| Compound | Space group | measured | Method | Result |
|---|---|---|---|---|
| WNiB2 | Pnma, #62 | - | r²SCAN | shear elastic modulus 169 GPa; Young's modulus (Y) 432 GPa; Poisson's ratio σ 0.28; ρ_calc 12.1 g/cm³; K 326 GPa; universal anisotropic index 0.34 |
| BaAgAuSnSe4 | C2, #5 | - | r²SCAN + spin-orbit coupling | valence-band spin splitting 0.00 meV; k-linear spin-splitting coefficient of the valence band 0.15 eV Å; conduction-band spin splitting 0.00 meV; SOC-induced spin-splitting parameter α (conduction band) 0.17 eV Å |
| Cs3OsO5 | Cmcm, #63 | - | r²SCAN | atomic volume 21.6 Å³ per atom |
| Cu2NiAl | P4/mmm, #123 | - | r²SCAN | shear elastic modulus 59.8 GPa; Young's modulus (Y) 160 GPa; Poisson's ratio σ 0.34; ρ_calc 7.60 g/cm³; K 169 GPa; universal anisotropic index 3.4 |
| Ba6Rh2As | C2/m, #12 | - | r²SCAN+rVV10 | second-order elastic constant C11 38.4 GPa; second-order elastic constant C12 28.6 GPa; second-order elastic constant C13 16.2 GPa; second-order elastic constant C22 40.0 GPa; second-order elastic constant C23 14.9 GPa; second-order elastic constant C33 39.5 GPa |
| Mg2Ga6Al | Amm2, #38 | - | r²SCAN | mean Bader atomic volume of magnesium 6.7 Å³; mean Bader atomic volume of gallium 22.2 Å³; mean Bader atomic volume of aluminum 17.3 Å³ |
| NiSbAs | P2/m, #10 | - | r²SCAN | electronic density of states at the Fermi level N(EF) 0.39 per eV per atom |
| Pt4Au | R-3m, #166 | - | r²SCAN | unscreened free-electron (Drude) plasma energy 6.80 eV; smallest principal value of unscreened ħω_p 5.56 eV; −ε′/ε″ (633 nm) 0.92; percentage of solar radiation absorbed by an opaque slab 22 %; T_lum (film thickness 10 nm) 19 %; width of the photon-energy range with hyperbolic dispersion 0.00 eV |
| AuGaGe | P63mc | - | r²SCAN | ρλ along the worst axis 32.9 ×10⁻¹⁶ Ω m² |
| Sr2Mn2CuAs2O2 | I-4m2, #119 | - | r²SCAN | Cu quadrupolar coupling magnitude 5.51 MHz; highest zero-field quadrupole resonance frequency of the Cu nuclei 2.75 MHz; main component Vzz of the EFG tensor at As 4.05 ×10²¹ V/m²; EFG asymmetry parameter η at the As site 0.49; As quadrupolar coupling magnitude 30.5 MHz; highest zero-field quadrupole resonance frequency of the As nuclei 15.8 MHz |
| CaAgCrCl6 | P-31c, #163 | - | r²SCAN+U | me* in the ab plane 4.6 m_e; effective mass of electrons along the crystallographic c axis 1.8 m_e |
| OsBe4Si | F-43m, #216 | - | r²SCAN | imaginary part of the interband dielectric function at 3 eV 17; imaginary part of the interband dielectric function at 5 eV 16 |
| ScOs2 | P63/mmc | - | r²SCAN | width of the photon-energy range with hyperbolic dispersion 0.00 eV; average imaginary part of the interband relative permittivity (800–2500 nm) 53 |
| C6H16Br4N2Pb | P21/c | - | r²SCAN+rVV10 | second-order elastic constant C44 6.7 GPa; second-order elastic constant C55 5.1 GPa; second-order elastic constant C66 2.0 GPa; second-order elastic constant C15 4.0 GPa; second-order elastic constant C25 -0.6 GPa; second-order elastic constant C35 -2.9 GPa |
| Na2UO2(P2O7) | Pna21 | volume 13.42 Å³/atom (diffraction) | r²SCAN | atomic volume 13.4 Å³ per atom |
| SrCu4Al4 | I4/m, #87 | - | r²SCAN | C_abs/V of a small sphere in water (400–700 nm) 13 μm²/μm³; C_abs/V of a small sphere in water (700–1350 nm) 3.3 μm²/μm³ |
| NbPt6Cu | P4/mmm, #123 | - | r²SCAN | real permittivity ε′ at 633 nm 8.9; imaginary part of the dielectric function at 633 nm 48 |
| cubic CsPbCl3 | Pm-3m | - | r²SCAN shifted to the HSE06 gap + spin-orbit coupling | static index of refraction (electronic only) 2.00; high-frequency relative permittivity 4.00; refractive index at 589 nm 2.13; optical absorption edge at 1 μm⁻¹ (direct transitions only) 1.50 eV; calculated energy difference ΔE (absorption onset minus band gap) 0.12 eV; optical absorption edge at 10 μm⁻¹ (direct transitions only) 3.04 eV |
| Ti3Pd4Si4 | Immm, #71 | - | r²SCAN | main component Vzz of the EFG tensor at Pd -2.41 ×10²¹ V/m²; EFG asymmetry parameter η at the Pd site 0.36; Pd quadrupolar coupling magnitude 38.4 MHz; highest zero-field quadrupole resonance frequency of the Pd nuclei 11.3 MHz |
| Ti | Ibam, #72 | - | r²SCAN | reflectivity (450 nm) 58 %; reflectivity (550 nm) 60 %; reflectivity (633 nm) 60 %; reflectivity (650 nm) 61 % |
| MgRuGa5 | P4/mmm, #123 | - | r²SCAN | calculated energy band gap 0.00 eV |
| YbAl2As2O7 | R32, #155 | - | r²SCAN shifted to the HSE06 gap | static index of refraction (electronic only) 1.88; high-frequency relative permittivity 3.55; refractive index at 589 nm 2.16; birefringence Δn at long wavelengths 0.032; birefringence at 589 nm 0.099; optical absorption edge at 1 μm⁻¹ (direct transitions only) 2.28 eV |
| K2NaAs | P6_3/mmc, #194 | - | r²SCAN+rVV10 | avg. Bader charge (K) 0.70 e; avg. Bader charge (Na) 0.75 e; avg. Bader charge (As) -2.14 e |
| Sr(NH3)2Cl2 | C2/m, #12 | - | r²SCAN+rVV10 | mean Bader atomic volume of strontium 18.8 Å³; mean Bader atomic volume of nitrogen 20.4 Å³; mean Bader atomic volume of hydrogen 4.1 Å³; mean Bader atomic volume of chlorine 37.6 Å³ |